1. Zr2HfSiO8 [Cmm2], neutral Zr vacancy (site 2 of 2), 24-atom cell: HSE calculated largest E_g near the Fermi energy 2.056 eV, calculated electronic gap between occupied and empty levels 0.000 eV, total spin magnetic moment of the cell 3.998 μ_B, maximum spin magnetic moment on a single atom 0.742 μ_B
2. Hf2ZrTiO8 [P-42m, no. 111]: GGA-PBEsol calculated largest E_g near the Fermi energy 3.388 eV, calculated electronic gap between occupied and empty levels 3.388 eV
3. Mo2SSe2Te [P3m1, no. 156], neutral S_Te defect, 24 atoms/cell: HSE06@PBE calculated largest E_g near the Fermi energy 1.031 eV, calculated electronic gap between occupied and empty levels 1.031 eV
4. KYOS [Pmm2, no. 25]: GGA-PBE calculated largest E_g near the Fermi energy 1.612 eV, calculated electronic gap between occupied and empty levels 1.612 eV
5. SiGe [P3m1, no. 156], B_Si defect (site 2 of 4), 1-in-16 replacement: DFT-LDA calculated largest E_g near the Fermi energy 0.394 eV, calculated electronic gap between occupied and empty levels 0.000 eV; vs measured: Si0.5Ge0.5 (alloy, amorphous): optical gap 1.43 eV (film, hydrogenated a-Si,Ge:H, about 50 at.% Ge, magnetron sputtered, Tauc plot)
6. HfZrO4 [P-4m2, no. 115], Y_Hf defect, Y doping level: 12.5%: r²SCAN (remark: doubtful: the cells may be in different spin or electronic states, so their differences needn't come from the stated change) calculated largest E_g near the Fermi energy 4.792 eV
7. HfGeO4 [Cmmm, no. 65]: GGA-PBEsol calculated largest E_g near the Fermi energy 1.521 eV, calculated electronic gap between occupied and empty levels 1.521 eV
8. YSc3InN5 [Cm], neutral Sc vacancy (site 3 of 3), 30-atom cell: LAK (remark: doubtful: the moment doesn't fit the electron count, so bands are partly filled on this k-mesh) calculated largest E_g near the Fermi energy 1.539 eV, calculated electronic gap between occupied and empty levels 0.000 eV
9. AlCl3, atomically thin sheet: HSE06@PBE calculated largest E_g near the Fermi energy 7.123 eV, calculated electronic gap between occupied and empty levels 7.123 eV
10. In2O3 [R3m], neutral O vacancy (site 2 of 3), 35-atom cell: r²SCANh+D4 calculated largest E_g near the Fermi energy 1.610 eV, calculated electronic gap between occupied and empty levels 1.610 eV; vs measured: undoped In2O3 (cubic, Ia-3): band gap 2.8 eV
11. Ga4AlAs4Sb [P1]: HSE06@PBE calculated largest E_g near the Fermi energy 1.141 eV, calculated electronic gap between occupied and empty levels 1.141 eV
12. PdAsP [Cc, no. 9], Ag_Pd defect, Ag doping level: 8.33%: DFT-LDA calculated largest E_g near the Fermi energy 0.264 eV, calculated electronic gap between occupied and empty levels 0.000 eV; vs measured: undoped PdAsP (phase not stated): band gap 0.45 eV
13. Si-I, Ge_Si defect, 1-in-32 replacement: HSE06@PBE calculated largest E_g near the Fermi energy 1.142 eV, calculated electronic gap between occupied and empty levels 1.142 eV; vs measured: undoped Si (Fd-3m): band gap 1.11 eV (300 K)
14. MoSeTe [P-6m2, no. 187], neutral H_i defect, 24 atoms/cell: r²SCAN+rVV10 calculated largest E_g near the Fermi energy 0.415 eV, calculated electronic gap between occupied and empty levels 0.000 eV
15. Al2PAs [R3m, no. 160], neutral V_Al defect (next to 1 As and 3 P), 52 atoms/cell: GGA-PBEsol calculated largest E_g near the Fermi energy 1.227 eV, calculated electronic gap between occupied and empty levels 0.000 eV
16. BiSb3Te6 [P1]: PBE0 calculated largest E_g near the Fermi energy 1.193 eV, calculated electronic gap between occupied and empty levels 1.193 eV; vs measured: BiSb3Te6 (alloy, R-3m): band gap 0.17 eV (FTIR absorption edge)
17. cubic BaSnO3 [Pm-3m, no. 221], neutral V_Ba defect, 40 atoms/cell: GGA-PBEsol calculated largest E_g near the Fermi energy 0.792 eV, calculated electronic gap between occupied and empty levels 0.000 eV; vs measured: undoped BaSnO3 (Pm-3m): band gap 3.15 eV (powder, diffuse reflectance)
18. Pd3P2S8 [P-3m1, no. 164], Sn_P defect, 1-in-4 replacement: DFT-LDA (remark: doubtful: the moment doesn't fit the electron count, so bands are partly filled on this k-mesh) calculated largest E_g near the Fermi energy 1.063 eV, calculated electronic gap between occupied and empty levels 0.000 eV; vs measured: undoped Pd3P2S8 (trigonal, P-3m1): optical gap 2.2 eV (approximate)
19. MgCdZnO3 [P2_1/m, no. 11], Au_Cd defect, 1-in-4 replacement: GGA-PBEsol calculated largest E_g near the Fermi energy 0.264 eV, calculated electronic gap between occupied and empty levels 0.000 eV
20. WMoO6 [P4/n, no. 85]: PBE0 calculated largest E_g near the Fermi energy 2.625 eV, calculated electronic gap between occupied and empty levels 2.625 eV
21. CdZnS2 [P-4m2, no. 115]: r²SCAN calculated largest E_g near the Fermi energy 1.924 eV, calculated electronic gap between occupied and empty levels 1.924 eV
22. NaLiGe2Si2N6 [Cm, no. 8], C_N defect (next to 2 Ge), C doping level: 5.56%: HSE06@PBE (remark: doubtful) calculated largest E_g near the Fermi energy 2.251 eV
23. sulvanite-type Cu3TaS4 [P-43m, no. 215], neutral S_i defect, 32 atoms/cell: r²SCAN calculated largest E_g near the Fermi energy 1.612 eV, calculated electronic gap between occupied and empty levels 1.612 eV; vs measured: undoped Cu3TaS4 (P-43m): band gap 2.75 eV (powder, optical measurement)
24. YAlO3 [R32], Ge substituting for Al, 1 in 8: HSE06@PBE calculated largest E_g near the Fermi energy 2.530 eV, calculated electronic gap between occupied and empty levels 1.219 eV, total spin magnetic moment of the cell 0.999 μ_B, maximum spin magnetic moment on a single atom 0.229 μ_B
25. HfZr3O8 [Amm2], neutral O vacancy (site 5 of 6), 24-atom cell: HSE06@PBE calculated largest E_g near the Fermi energy 3.714 eV, calculated electronic gap between occupied and empty levels 2.155 eV
26. SnGeO4 [Cmmm, no. 65], neutral V_Sn defect, 24 atoms/cell: HSE (remark: doubtful) calculated largest E_g near the Fermi energy 1.455 eV, total spin magnetic moment of the cell 4 μ_B
27. zinc-blende AlP: GGA-PBEsol calculated largest E_g near the Fermi energy 1.484 eV, calculated electronic gap between occupied and empty levels 1.484 eV; vs measured: band gap 2.52 eV
28. NaNCO [R3m, no. 160], neutral V_N defect, 52 atoms/cell: AM05 calculated largest E_g near the Fermi energy 4.281 eV, calculated electronic gap between occupied and empty levels 0.000 eV
29. rhombohedral Ca3SiO5 [R3m], Na substituting for Ca (site 3 of 3), 1 in 9: AM05 calculated largest E_g near the Fermi energy 3.307 eV, calculated electronic gap between occupied and empty levels 0.522 eV
30. K3AuGe4 [Pmmn, no. 59]: HSE06@PBE calculated largest E_g near the Fermi energy 1.298 eV, calculated electronic gap between occupied and empty levels 1.298 eV
31. InAl3O6 [R3, no. 146]: WC calculated largest E_g near the Fermi energy 3.444 eV, calculated electronic gap between occupied and empty levels 3.444 eV
32. Ba3Si6N4O9 [P3], neutral N vacancy (site 1 of 2), 44-atom cell: GGA-PBEsol calculated largest E_g near the Fermi energy 3.017 eV, calculated electronic gap between occupied and empty levels 0.000 eV